Computed values

- CdHgSTe (space group Pmm2), biaxially strained by -0.8% in the (001) plane: PET-MAD-S 1.6 (machine-learned potential) average volume per atom 30.1 Å³/atom
- cuprous aluminum tetrachloride (space group I-4): PBEsol0 average volume per atom 25.0 Å³/atom [experiment: CuAlCl4 (Pna21): volume = 25.06 Å³/atom (293 K, diffraction)]
- Al6P2AsSb3 (space group P3m1), biaxially strained by +1.5% in the (11-20) plane: vdW-DF3-opt2 average volume per atom 25.9 Å³/atom
- WTiRh6 intermetallic (space group P-6m2): r2SCAN+SOC average volume per atom 14.0 Å³/atom
- rock-salt cadmium oxide: SevenNet-0 (machine-learned potential) average volume per atom 13.7 Å³/atom [experiment: volume = 12.94 Å³/atom (diffraction)]
- Ge2SSe3 (space group Pmn21): rVV10 average volume per atom 22.7 Å³/atom
- MgGaNO (space group Pca21): MACE-MPA-0 (machine-learned potential) average volume per atom 12.2 Å³/atom
- AlBN2 (space group Cm): SCAN+rVV10 average volume per atom 8.6 Å³/atom
- MgSbSeSI (space group C2/m): vdW-DF average volume per atom 29.2 Å³/atom
- In4P3As (space group R3m): DFT (PBEsol) average volume per atom 26.1 Å³/atom
- BaSrCuAg intermetallic (space group F-43m): PET-OMat-S (machine-learned potential) average volume per atom 31.2 Å³/atom
- Mg2Si (space group Fm-3m), +1% biaxial strain in the (001) plane: PET-MAD-S 1.6 (machine-learned potential) average volume per atom 21.5 Å³/atom [experiment: unstrained Mg2Si (Fm-3m): volume = 21.22 Å³/atom (diffraction)]
- sodium calcium arsenide (NaCaAs) (space group F-43m): PET-OMat-S (machine-learned potential) average volume per atom 28.1 Å³/atom
- Mo2SSeTe2 (space group R3m): DFT-LDA average volume per atom 21.1 Å³/atom
- ZnHfO3 (space group Pnma): OFR2 average volume per atom 11.1 Å³/atom
- Na2SrGeBr6 (space group R3): DFT (PBEsol) average volume per atom 31.0 Å³/atom
- Hf4Ge4SeS3 (space group I4mm): DFT-LDA average volume per atom 16.9 Å³/atom
- lead tin selenide (PbSn4Se5) (space group R-3m): BLYP average volume per atom 30.5 Å³/atom
- Rb3TaS2Se2 (space group Fmm2): r2SCAN meta-GGA average volume per atom 34.8 Å³/atom
- magnesium orthogermanate (space group I-42m): DFT (PBEsol) average volume per atom 13.4 Å³/atom [experiment: Mg2GeO4 (Fd-3m): volume = 10.01 Å³/atom (diffraction)]
- lutetium scandium indium sulfide (LuScIn4S8) (space group C2/m), biaxially strained by -2% in the (010) plane: HISS average volume per atom 23.2 Å³/atom
- Cs2AgAs (space group Cmcm): DFT (PBEsol) average volume per atom 35.0 Å³/atom
- magnesium vanadium selenide (MgV2Se4) (space group C2/m): SOGGA average volume per atom 18.2 Å³/atom
- Ca2AuAg intermetallic (space group Fm-3m): r2SCAN+SOC average volume per atom 23.9 Å³/atom